Simulation summary

[r²SCAN] Nb2Ni3Co [R-3m], at 10 GPa: mean density of states in a window of roughly ±0.2 eV centred on EF = 1.431 states/eV per atom
[r²SCAN] ZrLuF6 [Fm-3m, #225]: volumetric mass density = 4.138 g/cc, mean nearest-neighbour distance = 2.109 Å, lattice constant a = 8.482 Å, Lu-site bond length averaged over the 6 nearest neighbours = 2.136 Å
[SevenNet-0 (machine-learned potential)] SrCaAu2Sn2 [P-3m1] (remark: without LO-TO splitting): maximum zone-center phonon frequency (no LO-TO splitting) = 159 cm-1
[r²SCAN] kesterite SnAg2CdS4 (remark: without LO-TO splitting): maximum zone-center phonon frequency (no LO-TO splitting) = 332 cm-1
[PBEsol] Cd2SO [P-4m2, #115] (remark: doubtful: two programs disagree under PBEsol): average κL at room temperature = 7.038 W/m·K, κph(300 K) perpendicular to the c axis = 8.275 W/m·K, c-axis component of the lattice thermal conductivity tensor at room temperature = 4.564 W/m·K, orientation-averaged phonon thermal conductivity at room temperature for isotopically pure material = 7.213 W/m·K
[PET-MAD-S 1.6 (machine-learned potential)] ZnMg2SeTe2 [I-4m2, #119]: G_VRH = 18.19 GPa, modulus of elasticity (Hill average) = 47.86 GPa, stiffness matrix element C11 = 72.56 GPa, stiffness matrix element C12 = 20.19 GPa, stiffness matrix element C13 = 36.03 GPa, stiffness matrix element C33 = 58.82 GPa
[r²SCAN] ordered Mg0.6Zn0.2Cd0.2 [Cm, #8]: mean density of states in a window of roughly ±0.4 eV centred on EF = 0.297 states/eV per atom, maximum zone-centre phonon frequency ω_max of the modelled cell = 292.9 cm-1
[r²SCAN] AuLiCs2F6 [I4/mmm, #139]: static εr = 11
[HSE03] WTaSi2 [Amm2, #38]: cell volume per atom = 15 Å^3/atom
[PBEsol] In2Te5 [I4/m, #87]: cell volume per atom = 33 Å^3/atom; vs expt.: In2Te5 (C2/c): volume 35.19 Å³/atom (diffraction)
[PET-MAD-S 1.6 (machine-learned potential)] Al2GaIn2N5 [R3m, #160]: K0 = 172 GPa
[evGW0@r2SCAN] chalcopyrite ZnSiAs2 [I-42d]: theoretical direct band gap = 1.685 eV; vs expt.: smallest direct gap 2.13 eV (chalcopyrite, 298 K)
[r2SCAN+D3(BJ)] ReMoS3Te [P3m1, #156]: mean density of states in a window of roughly ±0.2 eV centred on EF = 0.395 states/eV per atom
[MACE-MPA-0 (machine-learned potential)] Zn4S2SeTe [I-42m]: K0 = 57 GPa
[HSE06] Pb2BaS3 [P-3m1, #164]: theoretical bandgap energy = 1.9 eV
[r²SCAN] WS2O [P6/mmm]: E_f = -0.8 eV atom⁻¹
[mBEEF] Ta3Nb4 [I4/mmm]: mean density of states in a window of roughly ±0.2 eV centred on EF = 1.502 states/eV per atom
[r²SCAN] MgHg6Te7 [R3m], +0.8% uniaxial strain along [0001] (remark: without LO-TO splitting): maximum zone-center phonon frequency (no LO-TO splitting) = 253 cm-1
[r²SCAN] In2Te [R-3m, #166], at 2 gigapascals: mean density of states in a window of roughly ±0.2 eV centred on EF = 0.330 states/eV per atom
[GLLB-SC] Ca2SrNAs [P4/mmm, #123]: harmonic mean of the directional hole effective masses = 0.355 m0
[PBEsol] Sc2HgSe2Te2 [C2, #5], (001) in-plane biaxial strain of +3%, no out-of-plane cell relaxation (remark: without LO-TO splitting): maximum zone-center phonon frequency (no LO-TO splitting) = 270 cm-1
[HSE06] SrKP [R-3m, #166]: theoretical bandgap energy = 1.2 eV
[r²SCAN] HP-Bi2O3 [P31c], +1.6% biaxial strain in the (0001) plane, other dimensions held: total energy per atom referenced to zero strain = 2.781 meV/atom, direction-averaged in-plane stress σip (positive for tension) = 1.666 GPa
[LDA] TlRbSe [R3m, #160]: stiffness matrix element C13 = 18.25 GPa, stiffness matrix element C33 = 31.63 GPa, stiffness matrix element C44 = 13.95 GPa, polycrystalline Poisson's ratio ν (Hill average) = 0.315, longitudinal sound velocity vl (polycrystalline) = 2.327 km/s, speed of sound (shear waves, polycrystal) = 1.209 km/s